Computed values

crystal, symmetry, system, theory, remark, result, expt.
LiO2Br, "P4_2/ncm, #138", (001) in-plane biaxial strain of -1.2%, HSE06+D3, -, calculated min. direct gap 3.109 eV, -
magnesium titanium sulfide (MgTiS3), "C2/c, #15", -, MACE-MPA-0 (machine-learned potential), -, atomic volume 22.0 Å3/atom, -
intermetallic MnPtAu2, "P4/mmm, #123", -, HSE06, not the ground state, density of states within about 0.2 eV of the Fermi energy 0.144 states/eV per atom; spin polarisation of the electronic states near the Fermi level 1.54 %; largest atomic spin magnetic moment 4.551 Bohr magnetons, -
silver germanide (Ag5Ge), "C2/m, #12", -, r²SCAN, doubtful: it includes the strain energy of another functional's geometry, ΔE_f 0.10 eV atom⁻¹, -
Ge3Cl8, "F-43c, #219", at 2 GPa, GW (G₀W₀@PBE), -, calculated min. direct gap 5.984 eV, -
Cr2TiZr2N5, R3m, -, r²SCAN, -, density of states within about 0.2 eV of the Fermi energy 0.284 states/eV per atom; spin polarisation of the electronic states near the Fermi level -21.25 %; largest atomic spin magnetic moment 2.609 Bohr magnetons, -
intermetallic Mn2PtPdNi2, "P4/mmm, #123", at 4 GPa, PBEsol+DMFT, -, largest long-lived d-shell local moment in the paramagnetic state 3.744 Bohr magnetons; largest instantaneous d-shell magnetic moment 3.862 Bohr magnetons, -
indium gallium telluride (InGaTe2), "I4/mcm, #140", -, PBEsol, -, atomic volume 28.5 Å3/atom, -
titanium indium oxide (Ti3InO), "Cmcm, #63", -, rMS-RPBEl, -, density of states within about 0.2 eV of the Fermi energy 0.578 states/eV per atom, -
BaZrSe3, I4/mcm, -, HSE06, doubtful: it includes the strain energy of another functional's geometry, ΔE_f -1.85 eV atom⁻¹, -
MgSnO2, Imma, on the lattice of CdSnO2, GW (G₀W₀@HSE06), -, calculated band-gap energy 3.21 eV, -
beta-tellurium dioxide, "Pbca, #61", (001) in-plane biaxial strain of -4.5%, HSE06+D3, -, calculated min. direct gap 3.272 eV; half-trace of the in-plane stress tensor (compression negative) -4.347 GPa, unstrained TeO2 (Pbca): optical gap = 3.7 eV (optical absorption)
tantalum vanadium carbide (TaV2C2), "R-3m, #166", (11-20) in-plane biaxial strain of +0.8%, r²SCAN, -, c 21.21 Å; density ρ 9.073 g/cm3; average distance from each atom to its closest neighbor 2.067 Å; minimum first-shell distance around V 2.027 Å; longest V bond length in the first coordination shell 2.039 Å; out-of-plane strain normal to (11-20) -0.419 %, -
SrPdF6, R-3m, -, GLLB-SC, doubtful, hole eff. mass (directional harmonic avg.) 3.844 mₑ, -
Cu2SnGeO6, "Pmm2, #25", "(001) plane strained biaxially by -1.5%, remaining dimensions unchanged", LDA, -, calculated band-gap energy 0.00 eV, -
C6H10N2O4, "Ibam, #72", -, CHGNet 0.3.0+D3(BJ) (machine-learned potential), without LO-TO splitting, highest-frequency Γ mode without LO–TO splitting 2962 1/cm, -
barium zinc gallium germanide (BaZnGa2Ge), "I-4m2, #119", -, r²SCAN, -, density of states within about 0.2 eV of the Fermi energy 0.273 states/eV per atom, -
Co4AuSn5, P4/mmm, -, LDA, -, density of states within about 0.2 eV of the Fermi energy 0.911 states/eV per atom; spin polarisation of the electronic states near the Fermi level -32.36 %; largest atomic spin magnetic moment 0.440 Bohr magnetons, -
MnBeSe2, I-42d, -, r²SCAN, not the ground state, net magnetic moment μ 1.25 Bohr magnetons per atom, -
Fr2AsOF5, I4mm, -, HSE06+BSE, -, lowest direct exciton binding energy 2.588 eV; first bright exciton energy E_X 2.665 eV; index of refraction at 589 nm (excitons included) 1.574, -
Co2NiCu2, C2/m, -1% uniaxial strain along [010], PBEsol, -, lattice parameter a 8.249 Å; lattice parameter b 2.442 Å; c 6.091 Å; density ρ 9.400 g/cm3; average distance from each atom to its closest neighbor 2.408 Å; minimum first-shell distance around Co 2.360 Å, -
TaMo2B2, P4/mbm, +0.8% biaxial strain in the (001) plane, MVS, -, density of states within about 0.2 eV of the Fermi energy 0.489 states/eV per atom, -
AsPO4, "I4_1/a, #88", at 6 GPa, HISS, -, atomic volume 9.5 Å3/atom, AsPO4 (Pnma) at ambient pressure: volume = 12.71 Å³/atom (diffraction)
intermetallic BaPdCuGa, "R3m, #160", -, SevenNet-0 (machine-learned potential), -, lowest optical phonon frequency at Γ (imaginary shown as negative) 54.63 1/cm, -